Simulation summary

Formula	Symmetry	System	Method	Remark	Result	measured
LuNi5	P6/mmm	-	SCAN	-	magnetic moment 0.33 μ_B/atom	-
ZnCoLa	P6̄2m	-	PBEsol	-	V/N 18.3 A^3/atom	-
WNi2	C2/m	-	vdW-DF-C09	doubtful: it includes the strain energy of another functional's geometry	E_f -0.02 eV per atom	-
ScCoZn	Imma	-2% biaxial strain in the (100) plane	PBEsol	-	V/N 14.0 A^3/atom	-
GdVO4	I41/amd	+1.5% biaxial strain in the (100) plane	PBEsol	-	V/N 13.9 A^3/atom	unstrained GdVO4 (I41/amd): volume 13.63 Å³/atom (diffraction)
Ga₂AgNaS₄	I4̄2m	-	MACE-MPA-0 (machine-learned potential)	-	minimum optical phonon frequency ω_min at the Γ point (imaginary modes negative) 53.63 cm-1	-
AuK₂Rb₂Br₂Cl	P2/m	+1.2% (001) biaxial strain	PBEsol	-	V/N 36.9 A^3/atom	-
antiperovskite SnBa₃O	Pm3̄m	+3% (001) biaxial strain, out-of-plane dimension fixed	r²SCAN	-	ΔE vs. the undeformed cell 15.68 meV/atom; avg. in-plane stress (+ = tension) 2.431 GPa	-
AlGaS₃	Cmc2₁	-	rev-vdW-DF2	-	E_f -1.01 eV per atom	-
MnGeCl₄	C2/m	-	r²SCAN+rVV10	-	unit-cell edge length a 11.79 Å; b lattice parameter 3.751 Å; c-axis lattice parameter 6.616 Å; ρ_calc 3.114 g cm⁻³; mean distance to the closest neighbouring atom 2.559 Å; interaxial angle β in the conventional cell 100.9 deg	-
ZnCuS₂O₈	C2/m	+0.75% (001) biaxial strain	SevenNet-l3i5 (machine-learned potential)	-	V/N 11.8 A^3/atom	-
Al₇AsSb₆	I4̄m2	-	r²SCAN	-	V/N 28.5 A^3/atom	-